Calculations on B3 Mg1 Mn1 O7 (Cmme) with PBE+U yield a net magnetic moment μ of 0.33 μB per atom.
Calculations on C1 Ni1 Sn1 (F$\bar{4}$3m) with r²SCAN yield an atomic volume of 14.1 Å3/atom.
With HSE06@PBE, we obtain for ordered In$_{0.5}$Ga$_{0.5}$N (P$\bar{4}$m2) a theoretical smallest valence-to-conduction band gap at the same k-point of 1.146 eV. In the lab, In0.5Ga0.5N (alloy, wurtzite, P63mc) shows a band gap of 1.75 eV (film, 295 K, optical absorption).
Calculations on ordered HgS$_{0.2}$Se$_{0.8}$ (I$\bar{4}$m2) with WC yield a ΔE$_f$ of -0.27 eV atom⁻¹.
With GGA-PBEsol, we obtain for Al1 K1 Te2 (I4/mcm) ((001) biaxial strain, ε = -1%) a lattice parameter a of 8.420 Å, a c of 6.922 Å, a mass density of 4.349 g/cm3, a nearest-neighbor distance averaged over all atoms of 2.854 Å, a minimum distance from Al to its nearest neighbors of 2.652 Å and a longest center-to-vertex distance in the Al coordination polyhedron of 2.652 Å.
With GGA-PBE, we obtain for Mo1 O5 W1 (I4mm) a near-Fermi-level density of states (DOS, window half-width ≈ 0.2 eV) of 0.403 states/eV per atom.
With MACE-MPA-0 (machine-learned potential), we obtain for AgCu3Ni2Sn2 (Amm2) (remark: without LO-TO splitting) a highest optical phonon frequency at Γ of 197 cm⁻¹.
With GGA-PBEsol, we obtain for LaYS$_3$ (lanthanum yttrium sulfide) (P3m1) (+1% uniaxial deformation along [11$\bar{2}$0], cell otherwise fixed) a lowest optical-branch frequency at the BZ center (negative for an imaginary mode) of 82.23 cm⁻¹.
Calculations on Cu1 Ge1 O2 (P4/nmm) with r2SCAN+rVV10 yield a near-Fermi-level density of states (DOS, window half-width ≈ 0.2 eV) of 0.257 states/eV per atom.
With GGA-PBEsol, we obtain for Pb6 S2 Se1 Te3 (P31m) (remark: doubtful) an electron band mass of 0.61 m_e.
With GGA-PBE, we obtain for orthorhombic strontium dihydride ((001) biaxial strain, ε = -2.4%) a lattice parameter a of 6.212 Å, a cell length b of 3.767 Å, a c of 7.412 Å, a mass density of 3.433 g/cm3, a nearest-neighbor distance averaged over all atoms of 2.470 Å and a minimum distance from H to its nearest neighbors of 2.408 Å. Experiment gives SrH2 (Pnma) a = 6.382, b = 3.874, c = 7.322 Å (powder X-ray diffraction, on the paper's own axes). Experiment gives unstrained SrH2 (orthorhombic, Pnma) a density of 3.26 g/cm³.
Calculations on a 2D form of Mo1 S1 Se1 with Stillinger-Weber (force field) (remark: without LO-TO splitting) yield a highest optical phonon frequency at Γ of 490 cm⁻¹.
Calculations on Ge8 S3 Se2 Te3 (C2/m) (external pressure of 6 GPa) with PBE0 yield a theoretical E$_g$ of 0.20 eV.
With PET-OMat-S (machine-learned potential), we obtain for Fe1 Mg1 O3 (R$\bar{3}$) (-1% [0001] uniaxial strain) an atomic volume of 10.4 Å3/atom.
With GGA-PBEsol, we obtain for Mn3 N1 Zn1 (Pm$\bar{3}$m) ((001) biaxial strain, ε = -3%) a net magnetic moment μ of 0.73 μB per atom.
With GGA-PBE, we obtain for ordered Ga$_{0.25}$Sc$_{0.75}$N (Cmmm) an atomic volume of 11.1 Å3/atom.